First-principles data

Task: estimate the DFT-PBEsol result for the (11-20) surface of Nb2CN (space group R-3m) (4.7 Å film).
Answer: WF 4.0 eV

Task: estimate the DFT (LDA) result for the (110) surface of MnFe (space group P4/mmm) (5.1 Å film) (remark: doubtful).
Answer: WF 4.5 eV

Q: What does DFT-r2SCAN give for LiCdPtSn (space group F-43m)?
A: The ΔE_f is -0.5 eV atom⁻¹.

Task: estimate the GFN1-xTB (tight binding) result for Sn3SiGe8 (space group P31m).
Answer: volume per atom 26 Å³/atom

Task: estimate the MACE-MPA-0 (machine-learned potential) result for MgCdZn3O5 (space group Cm).
Answer: ΔE_f -1.7 eV atom⁻¹

Task: estimate the DFT-PBE result for the (110) surface of thortveitite-type In2Ge2O7 (space group C2/m) (5.2 Å film).
Answer: electron affinity χ 5.6 eV

Q: What does SevenNet-0 (machine-learned potential) give for Pt3ZnS5O (space group Amm2)?
A: The highest Γ-point phonon frequency of the simulation cell is 463.5 cm⁻¹.

Task: estimate the DFT (LDA) result for a neutral vacancy on the Ge sublattice (V_Ge) (site 4 of 5) in GeC (space group P3m1) (30-atom cell) (remark: doubtful).
Answer: cell spin magnetic moment 0.003 Bohr magnetons

Task: estimate the MACE-MPA-0 (machine-learned potential) result for the (11-20) surface of ZnSnCTe (space group R3m) (3.8 Å film).
Answer: specific surface energy 0.3 J m⁻²

Q: What does DFT-PBEsol give for the (001) surface of Ge6Si (space group C2/m) (9.2 Å film, hydrogen-capped)?
A: The calculated minimum direct band gap is 0.997 eV.

Q: What does SevenNet-0 (machine-learned potential) give for CdSn3O4 (space group Amm2) (remark: doubtful: it includes the strain energy of another functional's geometry)?
A: The ΔE_f is -1.2 eV atom⁻¹.

Task: estimate the WC result for the (010) surface of FeSb2 (space group Pnnm) (6.5 Å film).
Answer: WF 4.6 eV

Task: estimate the PBEsol+D3 result for a (10-10) surface slab of ZnO (about 8 Å thick).
Answer: calculated bandgap energy 1.0 eV

Task: estimate the DFT-r2SCAN result for a two-dimensional structure of Al6Te3SeS2.
Answer: average nearest-neighbour interatomic distance 2.502 Å, vertical height h between the lowest and highest atoms 4.998 Å, unit-cell parameter a 6.696 Å, average distance between Se and its 3 nearest neighbours 2.523 Å and average distance between S and its 3 nearest neighbours 2.386 Å

Task: estimate the DFT-r2SCAN result for In2AlGaO6 (space group R3).
Answer: average electron effective mass 0.26 m_0

Task: estimate the PBE+D3(BJ) result for NbWSe4 (space group Cm).
Answer: ΔE_f -0.7 eV atom⁻¹

Q: What does SevenNet-l3i5 (machine-learned potential) give for the (11-20) surface of wurtzite InSb (space group P6_3mc) (4.7 Å film)?
A: The specific surface energy is 0.3 J m⁻².

Task: estimate the rigid-ion Morse (force field) result for SnSiGe2O8 (space group Immm).
Answer: volume per atom 10 Å³/atom

Q: What does DFT-PBE give for TaNbN2 (space group P-3m1)?
A: The volume per atom is 11 Å³/atom.

Q: What does DFT-PBE give for BaZnPF (space group P4/nmm)?
A: The volume per atom is 21 Å³/atom.
Experiment gives it a volume of 20.42 Å³/atom (293 K, diffraction).

Task: estimate the PBE0@PBE result for the (010) surface of Ge2N2O (space group Cmc2_1) (11.6 Å film).
Answer: calculated bandgap energy 3.8 eV

Task: estimate the DFT-PBE result for a neutral Mg interstitial in double perovskite Ba2MgWO6 (space group Fm-3m) (30-atom cell, from the pure elements) (remark: doubtful: it includes the strain energy of another functional's geometry).
Answer: formation energy E_f 6.0 eV

Task: estimate the MACE-MPA-0 (machine-learned potential) result for CdHgTe2 (space group P3m1).
Answer: volume per atom 37 Å³/atom

Task: estimate the HSE06@PBE result for Cd3Se2Te (space group P63mc).
Answer: calculated minimum direct band gap 0.823 eV